| formula | space group | case | theory | remark | result | measured |
|---|---|---|---|---|---|---|
| CdTe | - | at p = 4.5 GPa | GGA-PBEsol | - | orientationally averaged effective hole mass (harmonic average) 0.161 mₑ; Voigt–Reuss–Hill shear modulus 11.90 GPa; polycrystalline Young's modulus (Hill) 33.55 GPa; single-crystal elastic constant C11 71.08 GPa; single-crystal elastic constant C12 57.85 GPa | CdTe (F-43m) at ambient pressure: shear modulus = 13.9 GPa (polycrystal), Young's modulus = 37.3 GPa, C12 = 36.5 GPa (single crystal, 293 K, ultrasonic); CdTe (zinc blende, F-43m) at ambient pressure: C11 = 53.3 GPa; CdTe (zincblende, F-43m) at ambient pressure: hole mass = 0.63 m_e (300 K) |
| D022 TiAl₃ | I4/mmm | - | GGA-PBEsol | - | ρ(300 K) 9.9 micro-ohm cm | TiAl3 (I4/mmm): resistivity = 20 μΩ cm (film, approximate value) |
| AlB2-type VB₂ | - | - | r²SCAN | - | single-crystal elastic constant C13 124.9 GPa; single-crystal elastic constant C33 512.3 GPa; single-crystal elastic constant C44 235.2 GPa; direction-averaged Drude plasma frequency 6.153 eV; in-plane Drude plasma frequency 5.792 eV; intraband plasma energy for polarisation parallel to the c axis 6.818 eV | - |
| IrCuAl₂ | P4/mmm | - | DFT-LDA | - | electronic density of states near the Fermi level (within about 0.2 eV) 0.257 states/eV per atom; ⟨vF⟩ 7.367 10⁵ m/s | - |
| rocksalt CdS | Fm-3m | - | GGA-PBEsol | doubtful: the gap is so narrow that the bands may be crossed or inverted | theoretical smallest valence-to-conduction band gap at the same k-point 1.837 eV | CdS (hexagonal, P63mc): band gap = 2.53 eV |
| CdHgS₂ | P-4m2 | - | PBE0 | - | theoretical smallest valence-to-conduction band gap at the same k-point 1.668 eV | - |
| Li₅Zn₂ | R-3m | constrained to the Li₅Sn₂ lattice | DFT-LDA | - | electronic density of states near the Fermi level (within about 0.2 eV) 0.458 states/eV per atom | - |
| alpha-Ti | - | (0001) biaxial strain, ε = -2.4% | r²SCAN | - | electronic density of states near the Fermi level (within about 0.2 eV) 0.894 states/eV per atom; ⟨vF⟩ 2.931 10⁵ m/s; direction-averaged Drude plasma frequency 3.803 eV; in-plane Drude plasma frequency 3.658 eV; intraband plasma energy for polarisation parallel to the c axis 4.078 eV; product of resistivity and electron mean free path, averaged over directions 12.51 10⁻¹⁶ Ω m² | unstrained Ti (P63/mmc): plasma energy = 2.52 eV (Drude fit by eye to infrared optical constants) |